Calculations on AgTe3 (space group No. 123) with r2SCAN+rVV10 yield a cell volume per atom of 28.2 A^3/atom. In the lab, AgTe3 (R3m) shows a volume of 28.44 Å³/atom (diffraction).
With r²SCAN, we obtain for La2GdGaO6 (space group No. 36) a magnetization M of 0.00 μB/atom.
With band alignment in G0W0 (on r2SCAN's bands), we obtain for a (010)-oriented surface of LiGaO2 (space group No. 26) a G₀W₀ ionisation potential (IP) of 8.14 eV and an electron affinity χ of the lowest-energy surface from G_0W_0 of 2.06 eV.
With r²SCAN, we obtain for AlMoReO8 (space group No. 11) a calculated lowest direct bandgap of 3.50 eV.
With our DFT code (PBE-D3), we obtain for Be ZIF with Br at position 2 and Cl at 4 and 5 a n of 1.571, a relative static permittivity ε_r(0) of 2.74 and a diameter of the largest sphere that fits in the pores of 8.54 Å.
With r2SCAN+U, we obtain for wurtzite CoO (space group P63mc) a magnetization M of 0.00 μB/atom.
Calculations on KBCl4 (space group No. 4) with evGW0 yield a calculated energy gap of 9.53 eV.
With r2SCAN+rVV10, we obtain for NbOCl2F (space group No. 2) an enthalpy of formation of -2.42 eV atom⁻¹.
Calculations on Tm2SiI2 (space group R-3m) with the free ion's multiplets yield a μ_eff (free f ion, 300 K) of 7.6 Bohr magnetons.
With r2SCAN+rVV10, we obtain for sylvanite AgAuTe4 a cell volume per atom of 28.4 A^3/atom. When AgAuTe4 (P2/c) is measured, the volume is 27.76 Å³/atom (diffraction).
Calculations on ATO-framework SiO2 at T = 355 K and P = 1.6 bar (20% Xe, balance Kr) with VASP (rev-vdW-DF2) yield a selectivity of 14.4.
With Golden-rule ionisation rates on PBE orbitals with energies corrected to HSE06, we obtain for a 10 µm film of 4H-polytype Al3GaN4 doped to 8 × 10¹⁵ per cm³ a hole ionisation threshold energy of 5.83 eV.